Calculated properties

| Compound | Space group | Functional | Volume [Å^3/atom] | experiment |
|---|---|---|---|---|
| ZrMn6Ge5Sb | P-6m2, no. 187 | DFT-r2SCAN | 14.8 | - |
| C5H6ClNO4S2 | P2_1/c, no. 14 | r2SCAN+rVV10 | 11.9 | volume 12.52 Å³/atom (173 K, diffraction) |